Simulation summary

Within HSE06@PBE, AlAsIn<sub>2</sub>P<sub>2</sub> (space group P3m1) is found to have a calculated band gap of 1.50 eV.

The (100) surface of ZnO (space group P42/mnm) (5.5 Å film) was studied in r2SCAN meta-GGA, where its mean nearest-neighbour (NN) spacing equals 1.861 Å, its distance between the top and bottom atomic planes of the slab equals 3.016 Å and its minimum atomic pair distance r<sub>min</sub> equals 1.848 Å.

Within PBE0, a Sb atom occupying a Se lattice site in SSeTeZn<sub>3</sub> (space group P3m1) (site fraction 1/4) (remark: doubtful) is found to have a total spin magnetic moment of the cell of 0.000 Bohr magnetons and a largest on-site spin moment of 0.000 Bohr magnetons.

A Ga atom occupying a Ge lattice site in GeMg<sub>2</sub>O<sub>6</sub>Ti (space group R3) (site fraction 1/4) was studied in GGA-PBE, where its total spin magnetic moment of the cell equals 0.932 Bohr magnetons and its largest on-site spin moment equals 0.082 Bohr magnetons.

Within PBEsol+D3, a neutral N interstitial in wurtzite AlN (space group P63mc) (under -0.5% of biaxial strain in the (0001) plane, 36-atom cell, N-rich) (remark: doubtful: it includes the strain energy of another functional's geometry) is found to have a ΔE<sub>f</sub> of 4.42 eV.

Within GGA-PBEsol, a Ga atom occupying a Si lattice site (site 1 of 2) in Ge<sub>2</sub>Si (space group P3m1) (+4.5% biaxial strain in the (0001) plane (cubic {111}), 1 in 8 substituted) is found to have a substitutional energy of 0.16 eV.

Within r²SCAN+D3(BJ), a free-standing 2D crystal of magnesium aluminium hydride (space group P-3m1) (2 monolayers) is found to have a conduction band minimum below the vacuum level of 2.82 eV.

Within optB88-vdW+U, a neutral vacancy on the Mg sublattice in ordered Mg<sub>0.5</sub>Zn<sub>0.5</sub>O (space group P3m1) (36-atom simulation cell, +2% equibiaxial strain parallel to (0001)) is found to have a total spin magnetic moment of the cell of 2 Bohr magnetons and a largest on-site spin moment of 0.273 Bohr magnetons.

HfO<sub>8</sub>SiTiZr (space group Imm2) was studied in MACE-MPA-0 (machine-learned potential), where its volume per atom equals 11.1 A^3/atom.

Experiment gives AgInS2 (I-42d) a band gap of 1.87 eV (300 K). chalcopyrite silver indium disulfide (space group I-42d) was studied in HSEsol, where its calculated largest gap near E<sub>F</sub> equals 1.367 eV and its calculated E<sub>LUMO</sub> − E<sub>HOMO</sub> equals 1.367 eV.

HfMoN<sub>6</sub>Ti<sub>3</sub>Zr (space group Cm) was studied in PBEsol+SOC (remark: doubtful: it includes the strain energy of another functional's geometry), where its enthalpy of mixing ΔH<sub>mix</sub> from the Cm end members Hf<sub>2</sub>Ti<sub>3</sub>MoN<sub>6</sub> and Zr<sub>2</sub>Ti<sub>3</sub>MoN<sub>6</sub> equals -0.473 meV atom⁻¹.

ordered Hf<sub>0.5</sub>Ti<sub>0.5</sub>Si<sub>2</sub> (space group Amm2) was studied in revTPSS, where its density of states N(E) averaged over approximately E<sub>F</sub> ± 0.4 eV equals 0.282 states/eV per atom.